Calculated properties

We ran DFT-PBEsol on NiCuIn4 [P4/mmm, no. 123] and found that its volume is 19.7 Å3/atom.

When HfNbC [Cm] is calculated with optB86b-vdW, the volume is 15.0 Å3/atom.

We ran DFT-HSE06 on ordered ZnSe0.5Te0.375S0.125 [R3m, no. 160] and found that its volume is 24.8 Å3/atom.

We ran DFT-r2SCAN on ZrGa2 [Cmmm, no. 65] and found that its volume is 17.7 Å3/atom. Measurements on it find a volume of 17.69 Å³/atom (diffraction).